At the PBEsol level, tetragonal AlBN2 (space group P-4m2) shows a V/N of 8.1 A^3/atom.

According to rev-vdW-DF2, cristobalite-like BPO4 has a V/N of 10.4 A^3/atom. As measured, it has a volume of 10.38 Å³/atom (diffraction).